DFT results

Task: estimate the r2SCAN meta-GGA result for cubic NiPdSnTi (F-43m).
Answer: enthalpy of formation -0.48 eV per atom

Q: What does r2SCAN meta-GGA give for Mn_Cu in monoclinic CdCu2GeS3Te (Cm) (1 in 8)?
A: The ΔE_sub is -0.15 eV.

Task: estimate the SCAN+rVV10 result for cubic NiPtV6 (Pm-3).
Answer: N(E) within ~0.4 eV of EF 1.149 states/eV per atom

Task: estimate the DFT (PBEsol) result for WNi4 (I4/m).
Answer: average volume per atom 11.3 Å³/atom
Measurements on it find a volume of 11.67 Å³/atom (diffraction).

Q: What does r2SCAN meta-GGA give for Zn_Hg in orthorhombic BaHg2 (Imma) (1 in 16)?
A: The N(E) within ~0.4 eV of EF is 0.714 states/eV per atom.

Task: estimate the r2SCAN meta-GGA result for monoclinic Al5NiRu4 (C2/m).
Answer: N(E) within ~0.4 eV of EF 0.515 states/eV per atom

Q: What does N12 give for V_La[0] in hexagonal CuLaMg (P-62m) (27-atom cell)?
A: The N(E) within ~0.4 eV of EF is 0.959 states/eV per atom.

Task: estimate the DFT (PBEsol) result for rhombohedral ClFr2H (R-3m) (remark: doubtful).
Answer: mh* (harmonic average over directions) 2.321 mₑ

Q: What does rMS-RPBEl give for vanadium incorporated on the Mo sublattice in tetragonal Al2MoO6 (P42/mnm) (1 in 4)?
A: The ΔE_sub is 0.32 eV.

Task: estimate the DFT-LDA result for V_Ru[0] in cubic MoNb2Ru (Fm-3m) (32-atom cell).
Answer: N(E) within ~0.4 eV of EF 0.534 states/eV per atom

Task: estimate the vdW-DF2 result for Si_Se in tetragonal bismuth oxyselenide (Bi2O2Se) (I4/mmm) (1 in 5) (remark: doubtful: differences from other cells or methods may come from unequal k-meshes, smearings or other settings).
Answer: highest spin moment of any atom 0.349 μ_B

Q: What does LDA (VWN) give for Hf4N (Cmmm)?
A: The N(E) within ~0.4 eV of EF is 0.667 states/eV per atom.

Q: What does r2SCAN meta-GGA give for a neutral Sn vacancy in TiNb2Sn (P42/mmc) (32-atom cell, from the pure elements)?
A: The formation energy is 4.41 eV.

Q: What does TM give for V_Ti[0] (13-fold site) in hexagonal FeIn2Ti6 (P-62m) (27-atom cell)?
A: The N(E) within ~0.4 eV of EF is 1.145 states/eV per atom.

Task: estimate the DFT (PBEsol) result for SbInO3 (R3c).
Answer: average volume per atom 14.9 Å³/atom

Task: estimate the r2SCAN meta-GGA result for Si substituting for Pt in L10 CoPt (P4/mmm) (1 in 16).
Answer: ΔE_sub -0.24 eV

Task: estimate the MACE-MPA-0 (machine-learned potential) result for the (100) surface of YTiIr2Al (I-4m2) (8.0 Å film).
Answer: surface energy 1.53 J/m^2

Task: estimate the PET-MAD-S 1.6 (machine-learned potential) result for trigonal Au3BiIn3Sb2 (P3m1).
Answer: enthalpy of formation -0.11 eV per atom

Task: estimate the HSE06 hybrid DFT result for Sb_i[0] in trigonal As2HfSb2Zr3 (P3m1) (32-atom cell).
Answer: N(E) within ~0.4 eV of EF 0.325 states/eV per atom

Q: What does r2SCAN meta-GGA give for Fe_Co in orthorhombic CoNiSb2Zr2 (Fdd2) (1 in 4)?
A: The cell length a is 8.614 Å, the lattice parameter b is 8.616 Å, the c-axis length is 12.17 Å, the mean dopant–neighbour distance over the 8 closest atoms is 2.619 Å and the relative change in volume per atom is -0.007 %.

Q: What does BLYP give for Cu_Au in hexagonal AuO2Pd (P63/mmc) (1 in 8)?
A: The N(E) within ~0.4 eV of EF is 0.573 states/eV per atom.

Q: What does r2SCAN meta-GGA give for the (0 1 0) facet of monoclinic Ag4AuPd (C2/m) (6.1 Å film) (remark: doubtful)?
A: The N(E) within ~0.2 eV of EF is 0.289 states/eV per atom.

Q: What does DFT (PBEsol) give for cubic CoMo3 (Pm-3n)?
A: The enthalpy of formation is 0.06 eV per atom.

Q: What does HSE06 hybrid DFT give for the (0 1 0) facet of monoclinic Ba2Br2HgO2 (C2/m) (6.4 Å film)?
A: The theoretical band gap Eg is 4.09 eV.

Q: What does rVV10 give for monoclinic H2LiN (C2/c)?
A: The average volume per atom is 8.2 Å³/atom.
In experiments on H2LiN (I-4), the volume is 8.13 Å³/atom (diffraction).

Q: What does DFT (PBEsol) give for Ni_i[0] in tetragonal Bi8Ni3Y4 (P-4m2) (30-atom cell)?
A: The N(E) within ~0.4 eV of EF is 0.573 states/eV per atom.

Q: What does r2SCAN+rVV10 give for the (010) surface of Sr3As2 (Immm) (8.9 Å film)?
A: The surface energy is 0.52 J/m^2.

Task: estimate the PBEsol+DMFT result for MnFe2Ni3 (Amm2).
Answer: largest long-lived d-shell local moment in the paramagnetic state 2.587 μ_B and maximum equal-time d-shell moment 3.068 μ_B

Q: What does DFT (PBEsol) give for Co_Pt[0] in tetragonal Ca2CoNPt (P4/mmm) (30-atom cell)?
A: The N(E) within ~0.4 eV of EF is 0.575 states/eV per atom, the spin polarization near the Fermi level is -16.12 %, the total magnetic moment per cell is 1.92 μ_B and the highest spin moment of any atom is 1.726 μ_B.

Q: What does DFT-LDA give for V_Sr[0] (next to 2 Ag, 2 Ge and 8 Si) in orthorhombic AgGeSi2Sr2 (Fmmm) (24-atom cell)?
A: The N(E) within ~0.4 eV of EF is 0.332 states/eV per atom.

Task: estimate the DFT-LDA result for KNa2LaI6 (R3).
Answer: average volume per atom 39.2 Å³/atom

Q: What does PET-OMat-S (machine-learned potential) give for Sc_Ni in nickel (Ni) (1 in 27)?
A: The ΔE_sub is -1.02 eV.